Calculated properties

PET-OMat-S (machine-learned potential) run on In₂ZnSe₄ (P4̄2m) finished: mean atomic volume = 28.4 Å3/atom; vs observed: In2ZnSe4 (I-4): volume = 26.60 Å³/atom (diffraction)